Computed values

Al8IrNi2Rh4Ru [Imm2] was studied in DFT (PBEsol), where its formation enthalpy equals -0.89 eV atom⁻¹.

C5H8Te3 [C2/c] was studied in HSE06+D3, where its cell volume per atom equals 15.7 Å^3/atom.

Within DFT (PBEsol), Cr2GaN [R3m] is found to have a cell volume per atom of 10.7 Å^3/atom.

Cl5Cs2Tl [I4mm] (+1.5% uniaxial strain along [110]) was studied in LAK, where its direction-averaged hole mass m_h (harmonic mean) equals 2.057 mₑ, its ΔE vs. the undeformed cell equals 0.226 meV/atom and its uniaxial stress (tension positive) equals 0.174 GPa.

C16H11ClO [P1] (+1% biaxial strain in the (001) plane) was studied in HSE06+D3(BJ), where its computed minimum direct band gap equals 3.068 eV and its direction-averaged hole mass m_h (harmonic mean) equals 2.742 mₑ.

Ni5PdSe2Te6 [R3m] (at 1 GPa) was studied in r2SCAN meta-GGA, where its cell volume per atom equals 20.9 Å^3/atom.

In experiments on CH4N2O (P-421m), the highest zone-centre phonon is 3453 cm⁻¹ (film, FTIR transmission). Within HSE06+D3, urea (CH4N2O) (remark: without LO-TO splitting) is found to have a top zone-centre optical mode of 3640 1/cm.

La4SbSnTe2 [P2/m] (on the lattice of La4SnAsTe2) was studied in r2SCAN meta-GGA, where its average nearest-neighbour interatomic distance equals 3.205 Å and its average distance from the Sb site to its 6 nearest neighbors equals 3.198 Å.

alpha-O (-1.5% biaxial strain in the (100) plane) was studied in HSE06+D3(BJ), where its computed band-gap energy equals 4.08 eV.

FeNi2Co2Pt4 [Cm] was studied in r2SCAN meta-GGA, where its N(E) within ~0.2 eV of E_F equals 0.676 states/eV per atom, its near-E_F spin polarization equals -55.62 % and its largest single-site spin moment (m_max) equals 3.245 Bohr magnetons.

Within DFT (PBEsol), ordered SnS0.2Se0.6Te0.2 [I4mm] (+1% uniaxial strain along [001]) is found to have a ΔE vs. the undeformed cell of 0.658 meV/atom and a uniaxial stress (tension positive) of 0.782 GPa.

Zn5CdGeO8 [Immm] (on the lattice of Zn5CdSnO8) was studied in HSE06 hybrid DFT, where its computed minimum direct band gap equals 2.175 eV and its median energy of optical excitations equals 10.06 eV.

AsSb2Te [C2/m] (+1.5% shear strain between [010] and [100]) was studied in HISS, where its computed band-gap energy equals 0.00 eV.

M'-LuTaO4 [P2/c] was studied in DFT (PBEsol), where its strong-absorption onset (α = 10 μm⁻¹) equals 4.533 eV, its spectral reflectance at 589 nm equals 16.34 %, its refractive index at 589 nm equals 2.357, its k (589 nm) equals 0.000, its refractive index at 193 nm equals 2.411 and its k (193 nm) equals 1.045.

Within MACE-MPA-0 (machine-learned potential), O8Sn3Ti [Immm] (-2% biaxial strain in the (001) plane) is found to have a cell volume per atom of 11.7 Å^3/atom.

Within SevenNet-0 (machine-learned potential), CoNiPtRh [Pmmm] is found to have a formation enthalpy of -0.05 eV atom⁻¹.

Within r²SCAN+D3(BJ), InSiTe3 [P-31m] is found to have a cell volume per atom of 31.3 Å^3/atom.

GeS7Sb4 [P-3m1] (+1.5% biaxial strain in the (0001) plane) was studied in HSE06 hybrid DFT, where its computed band-gap energy equals 0.74 eV.

Within evGW0@r²SCAN, CsAgCdTe2 [I-4m2] is found to have a strong-absorption onset (α = 10 μm⁻¹) of 3.407 eV, a spectral reflectance at 589 nm of 21.34 %, a refractive index at 589 nm of 2.717, a k (589 nm) of 0.009, a refractive index at 193 nm of 1.923 and a k (193 nm) of 2.180.

Cs2HfO3 [P2_1/c] was studied in DD-RSH-CAM, where its computed minimum direct band gap equals 6.359 eV.

Within Stillinger-Weber (force field), ordered CdS0.2Se0.2Te0.6 [Cm] (+1.5% biaxial strain in the (001) plane) is found to have a cell volume per atom of 31.2 Å^3/atom.

Within SevenNet-l3i5 (machine-learned potential), WSi3C4 [R3m] is found to have a G_VRH of 91.61 GPa, a Hill-averaged Young's modulus of 241.5 GPa, a c11 of 365.9 GPa, a c12 of 146.3 GPa, a c13 of 130.1 GPa and a c33 of 452.3 GPa.

Ba4N2HCl [R-3m] was studied in MGGAC, where its computed band-gap energy equals 1.44 eV.

Within DFT (PBEsol), rutile NbO2 [P42/mnm] is found to have a N(E) within ~0.2 eV of E_F of 0.504 states/eV per atom.

Within r2SCAN meta-GGA, LuOSi [R-3m] (+2.25% shear strain between [11-20] and [1-100]) is found to have a computed band-gap energy of 0.78 eV.

When unstrained AsSe (amorphous) is measured, the optical gap is 1.55 eV (298 K, photon energy where absorption coefficient is about 8 cm-1, optical transmission). AsSe [P21/c] (+1% uniaxial strain along [010]) was studied in rev-vdW-DF2, where its computed band-gap energy equals 0.81 eV.

Within MS-PBEl, Bi2PSc4Se [P4/mmm] is found to have a N(E) within ~0.2 eV of E_F of 0.291 states/eV per atom.

Within QSGW, Pb2SnTiO6 [P4/mmm] is found to have a computed band-gap energy of 3.73 eV.

Within MACE-MPA-0 (machine-learned potential), AlB2LuO6 [R-3] is found to have a cell volume per atom of 9.5 Å^3/atom.

MnNiSn [F-43m] was studied in DFT (PBEsol) (remark: without LO-TO splitting), where its top zone-centre optical mode equals 245 1/cm.

Within DFT (PBEsol), Ag7Ge [Fm-3m] is found to have a N(E) within ~0.2 eV of E_F of 0.272 states/eV per atom.

InNb2Rh2Sb [I-42d] was studied in DFT (PBEsol), where its lowest zone-centre optic mode frequency (negative when imaginary) equals 95.44 1/cm.